Calculated properties

compound & space group & case & theory & remark & result & lab value \\
\hline
brannerite-type cadmium metavanadate & - & - & DFT-PBEsol & - & unit-cell parameter a 9.387 angstrom; lattice parameter b 3.542 angstrom; lattice parameter c 6.953 angstrom; ρ 4.855 g/cm3; average nearest-neighbor distance ⟨d$_{NN}$⟩ 1.784 angstrom; β (conventional cell) 113.4 deg & a = 9.37, c = 6.955 Å (powder X-ray diffraction, on the paper's own axes), density 4280 kg/m³ \\
trigonal Hg$_3$SSe$_2$ & P3m1 & -2% uniaxial deformation along [0001] & DFT-r2SCAN & - & unit-cell parameter a 4.345 angstrom; lattice parameter c 20.78 angstrom; ρ 7.739 g/cm3; average nearest-neighbor distance ⟨d$_{NN}$⟩ 2.627 angstrom; shortest bond length from Se to its first coordination sphere 2.656 angstrom; largest Se–ligand distance in the first coordination shell 2.692 angstrom & - \\
monoclinic PdNb$_2$Te$_6$ & C2/m & -3% uniaxial deformation along [010] & r2SCAN+rVV10 & - & unit-cell parameter a 13.84 angstrom; lattice parameter b 3.467 angstrom; lattice parameter c 11.33 angstrom; ρ 7.274 g/cm3; average nearest-neighbor distance ⟨d$_{NN}$⟩ 2.718 angstrom; shortest bond length from Pd to its first coordination sphere 2.630 angstrom & - \\
trigonal Fr$_4$K$_2$ICl$_5$ & P-3m1 & - & DFT-HSE06 & - & unit-cell parameter a 4.959 angstrom; lattice parameter c 24.55 angstrom; ρ 4.048 g/cm3; average nearest-neighbor distance ⟨d$_{NN}$⟩ 3.481 angstrom; shortest bond length from Fr to its first coordination sphere 3.567 angstrom; largest Fr–ligand distance in the first coordination shell 3.568 angstrom & - \\
triclinic C$_4$H$_5$N$_3$O$_5$ & P-1 & at a pressure of 3 GPa & r2SCAN+D3(BJ) & - & unit-cell parameter a 6.076 angstrom; lattice parameter b 6.641 angstrom; lattice parameter c 7.547 angstrom; ρ 2.060 g/cm3; average nearest-neighbor distance ⟨d$_{NN}$⟩ 1.138 angstrom; shortest bond length from H to its first coordination sphere 0.973 angstrom & C4H5N3O5 (P-1): a = 6.302, b = 6.923, c = 8.233 Å (single crystal, 170 K, single-crystal X-ray diffraction, on the paper's own axes) \\
Zn2Ge3O8 & C2/m & - & DFT-r2SCAN & - & unit-cell parameter a 9.810 angstrom; lattice parameter b 5.703 angstrom; lattice parameter c 4.937 angstrom; ρ 5.851 g/cm3; average nearest-neighbor distance ⟨d$_{NN}$⟩ 1.891 angstrom; β (conventional cell) 101.6 deg & Zn2Ge3O8 (ordered spinel, P4332): density 5.72 g/cm³ (X-ray density) \\
PtNO2F6 & Cmmm & - & r2SCAN+D3(BJ) & - & unit-cell parameter a 6.538 angstrom; lattice parameter b 6.876 angstrom; lattice parameter c 5.538 angstrom; ρ 4.736 g/cm3; average nearest-neighbor distance ⟨d$_{NN}$⟩ 1.672 angstrom; shortest bond length from F to its first coordination sphere 1.895 angstrom & - \\
triclinic C$_{10}$H$_6$Cl$_2$N$_2$S$_2$ & P-1 & at a pressure of 1 GPa & HSE06+D3 & - & unit-cell parameter a 6.069 angstrom; lattice parameter b 7.294 angstrom; lattice parameter c 12.36 angstrom; ρ 1.815 g/cm3; average nearest-neighbor distance ⟨d$_{NN}$⟩ 1.297 angstrom; shortest bond length from N to its first coordination sphere 1.291 angstrom & - \\
trigonal NbW$_3$Se$_5$Te$_3$ & P3m1 & -1.5% uniaxial deformation along [0001] & r2SCAN+rVV10 & - & unit-cell parameter a 3.428 angstrom; lattice parameter c 26.55 angstrom; ρ 8.741 g/cm3; average nearest-neighbor distance ⟨d$_{NN}$⟩ 2.598 angstrom; shortest bond length from Se to its first coordination sphere 2.544 angstrom; largest Se–ligand distance in the first coordination shell 2.567 angstrom & - \\
tetragonal Nb$_3$ZnIn$_2$ & P4/mmm & at a pressure of 12 GPa & DFT-r2SCAN & - & unit-cell parameter a 2.862 angstrom; lattice parameter c 12.43 angstrom; ρ 9.359 g/cm3; average nearest-neighbor distance ⟨d$_{NN}$⟩ 2.794 angstrom; shortest bond length from Zn to its first coordination sphere 2.726 angstrom; largest Zn–ligand distance in the first coordination shell 2.862 angstrom & - \\
orthorhombic BaPbSn$_2$O$_6$ & Amm2 & (001) biaxial strain, ε = +0.5% & DFT-r2SCAN & - & unit-cell parameter a 4.149 angstrom; lattice parameter b 8.297 angstrom; lattice parameter c 8.175 angstrom; ρ 8.001 g/cm3; average nearest-neighbor distance ⟨d$_{NN}$⟩ 2.178 angstrom; shortest bond length from Ba to its first coordination sphere 2.815 angstrom & - \\
Mo3ReSe4Te4 & Pm & +0.5% uniaxial strain along [010] & r2SCAN+rVV10 & - & unit-cell parameter a 5.959 angstrom; lattice parameter b 3.400 angstrom; lattice parameter c 13.67 angstrom; ρ 7.798 g/cm3; average nearest-neighbor distance ⟨d$_{NN}$⟩ 2.593 angstrom; shortest bond length from Te to its first coordination sphere 2.708 angstrom & - \\
rhombohedral CaReF$_6$ & R-3 & -0.8% uniaxial deformation along [0001] & DFT-PBEsol & doubtful: the cell may not be fully relaxed & unit-cell parameter a 5.794 angstrom; ρ 4.026 g/cm3; avg. transverse strain ε$_T$ 1.299 % & - \\
SrMn7O12 & Im-3 & - & DFT-r2SCAN & - & unit-cell parameter a 7.402 angstrom; ρ 5.438 g/cm3; average nearest-neighbor distance ⟨d$_{NN}$⟩ 1.976 angstrom; shortest bond length from Sr to its first coordination sphere 2.664 angstrom; largest Sr–ligand distance in the first coordination shell 2.664 angstrom & - \\
orthorhombic AgHgSI & Pmma & - & DFT-r2SCAN & - & unit-cell parameter a 10.30 angstrom; lattice parameter b 4.656 angstrom; lattice parameter c 9.971 angstrom; ρ 6.496 g/cm3; average nearest-neighbor distance ⟨d$_{NN}$⟩ 2.585 angstrom; shortest bond length from S to its first coordination sphere 2.404 angstrom & a = 10.159, b = 4.648, c = 9.849 Å (on the paper's own axes); AgHgSI (low-temperature orthorhombic): density 6.68 g/cm³ (X-ray density) \\
CdAuF5 & P-1 & - & DFT-HSE06 & - & unit-cell parameter a 4.204 angstrom; lattice parameter b 5.290 angstrom; lattice parameter c 5.903 angstrom; ρ 5.464 g/cm3; average nearest-neighbor distance ⟨d$_{NN}$⟩ 1.971 angstrom; shortest bond length from Au to its first coordination sphere 1.916 angstrom & - \\